formula & space group & functional & bulk modulus B$_0$ [GPa] & experiment \\
\hline
tetragonal NbSe$_4$ & P4/mcc & r2SCAN & 56 & - \\
MoN & P-6m2 & r2SCAN & 369 & MoN (P63mc): bulk modulus 345 GPa (powder, synchrotron X-ray diffraction in a diamond anvil cell) \\